Simulation summary

Li2SmScFe2H12 in I-42d | r2SCAN | G-modulus 53 GPa | tensile modulus 131 GPa
orthorhombic NaMoIO$_{6}$ in No. 18 | r2SCAN+rVV10 | G-modulus 24 GPa | tensile modulus 62 GPa
cubic Ba$_{7}$Bi$_{8}$O$_{24}$ in No. 221 | r2SCAN | G-modulus 64 GPa | tensile modulus 163 GPa
orthorhombic vanadium disilicide (VSi$_{2}$) in No. 22 | r2SCAN | G-modulus 148 GPa | tensile modulus 353 GPa [measured: VSi2 (P6222): shear modulus 147.9 GPa (single crystal, Hill average of measured single-crystal elastic constants), Young's modulus 342.6 GPa (single crystal, Hill average of measured single-crystal elastic constants)]
orthorhombic Re$_{7}$Ir in No. 51 | r2SCAN | G-modulus 196 GPa | tensile modulus 504 GPa
monoclinic ScAsTe$_{3}$ in No. 12 | r2SCAN+rVV10 | G-modulus 18 GPa | tensile modulus 45 GPa
CsLa2AgHgTe5 in P21/c | r2SCAN | G-modulus 14 GPa | tensile modulus 34 GPa
orthorhombic La$_{3}$SbO$_{3}$ in No. 69 | r2SCAN | G-modulus 28 GPa | tensile modulus 73 GPa